DFT results

Within PBEsol+D3, CaCu2O3 in Pmmn is found to have a mean density of states in a window of roughly ±0.4 eV centred on EF of 0.288 states/eV per atom.
Within r²SCAN+rVV10, ReWZr2S8 in Pmm2 (under +1.5% shear between [100] and [001]) is found to have a mean density of states in a window of roughly ±0.4 eV centred on EF of 0.357 states/eV per atom, a strain energy per atom of 0.617 meV atom⁻¹ and a shear component of the stress tensor of 0.678 GPa.
Y2AsSb in P63/mmc was studied in DFT (LDA), where its mean density of states in a window of roughly ±0.4 eV centred on EF equals 0.234 states/eV per atom.
Within OFR2, CrScO4 in I41/amd (ferromagnetic (001) planes stacked antiferromagnetically) is found to have a mean density of states in a window of roughly ±0.4 eV centred on EF of 0.393 states/eV per atom and a largest local magnetic moment (spin contribution) of 0.845 μ_B.
Fe3InSn2 in P6/mmm (at 16 GPa) was studied in DFT-PBEsol, where its mean density of states in a window of roughly ±0.4 eV centred on EF equals 0.565 states/eV per atom and its largest local magnetic moment (spin contribution) equals 1.669 μ_B.
Within rev-vdW-DF2, Sn4Se5Te3 in P3m1 (on the lattice of W4Se5Te3) is found to have a mean density of states in a window of roughly ±0.4 eV centred on EF of 0.596 states/eV per atom.
Within mBEEF, TiZrN2 in C2 is found to have a mean density of states in a window of roughly ±0.4 eV centred on EF of 0.406 states/eV per atom.
Within DFT-r2SCAN, PtTaSi in Pnma (-0.75% isotropic strain within the (001) plane) is found to have a mean density of states in a window of roughly ±0.4 eV centred on EF of 0.481 states/eV per atom, a strain energy per atom of 1.813 meV atom⁻¹ and an average in-plane stress (σxx + σyy)/2 (tensile > 0) of -2.644 GPa.
Within r²SCAN+SOC, Pd8SbP2 in C2/m (-0.75% isotropic strain within the (100) plane) is found to have a mean density of states in a window of roughly ±0.4 eV centred on EF of 0.359 states/eV per atom.
Hf4CN3 in C2/c was studied in DFT-r2SCAN, where its mean density of states in a window of roughly ±0.4 eV centred on EF equals 0.255 states/eV per atom.
Within vdW-DF-cx, Sr3Sc2ZrO9 in P-3m1 is found to have a mean density of states in a window of roughly ±0.4 eV centred on EF of 0.726 states/eV per atom.
Sc3IrRhPb in P4mm was studied in LAK, where its mean density of states in a window of roughly ±0.4 eV centred on EF equals 0.463 states/eV per atom.
Ni11Hf9 in I4/m (2 GPa) was studied in DFT-PBEsol, where its mean density of states in a window of roughly ±0.4 eV centred on EF equals 0.681 states/eV per atom.
IrO3 in R-3c was studied in DFT (LDA), where its mean density of states in a window of roughly ±0.4 eV centred on EF equals 0.562 states/eV per atom.
Within DFT-PBEsol, CuCoBa2N2 in Pmmm is found to have a mean density of states in a window of roughly ±0.4 eV centred on EF of 0.578 states/eV per atom and a largest local magnetic moment (spin contribution) of 0.772 μ_B.
Zn3Fe2Ce in P6/mmm was studied in DFT-PBEsol (remark: doubtful), where its mean density of states in a window of roughly ±0.4 eV centred on EF equals 1.542 states/eV per atom and its largest local magnetic moment (spin contribution) equals 2.061 μ_B.
RuTiSi in Pnma was studied in DFT-r2SCAN, where its mean density of states in a window of roughly ±0.4 eV centred on EF equals 0.438 states/eV per atom.
Within DFT-PBEsol, Pd11Mn in Immm (-1.6% isotropic strain within the (001) plane) (remark: not the ground state) is found to have a mean density of states in a window of roughly ±0.4 eV centred on EF of 1.440 states/eV per atom, a spin polarization around the Fermi energy of 9.84 %, a largest local magnetic moment (spin contribution) of 3.832 μ_B, a strain energy per atom of 4.223 meV atom⁻¹ and an average in-plane stress (σxx + σyy)/2 (tensile > 0) of -3.010 GPa.
Pd2USi2 in I4/mmm (+3.6% (001) biaxial strain, out-of-plane dimension fixed) was studied in LDA (VWN), where its mean density of states in a window of roughly ±0.4 eV centred on EF equals 1.698 states/eV per atom and its largest local magnetic moment (spin contribution) equals 1.962 μ_B. In experiments on unstrained Pd2USi2 (I4/mmm), the ordered moment is 1.96 μB (powder, for U, 4.2 K, neutron diffraction).
Within SOGGA, Rh2CaBaO8 in C2 is found to have a mean density of states in a window of roughly ±0.4 eV centred on EF of 0.600 states/eV per atom, a spin polarization around the Fermi energy of 29.57 % and a largest local magnetic moment (spin contribution) of 0.543 μ_B.
GaAlAg4Y6 in C2/m (+2.4% (010) biaxial strain, out-of-plane dimension fixed) was studied in r²SCAN+rVV10, where its mean density of states in a window of roughly ±0.4 eV centred on EF equals 0.745 states/eV per atom.
Pt3MoS8 in C2/m was studied in DFT (LDA), where its mean density of states in a window of roughly ±0.4 eV centred on EF equals 0.323 states/eV per atom.
Pt2VSSe5 in P3m1 (NM calculation) was studied in rVV10, where its mean density of states in a window of roughly ±0.4 eV centred on EF equals 0.552 states/eV per atom and its relative energy vs. FM start equals 217.4 meV per V atom.
Pb3Sn3C4Ge2 in Pmm2 was studied in DFT-HSE06, where its mean density of states in a window of roughly ±0.4 eV centred on EF equals 0.096 states/eV per atom.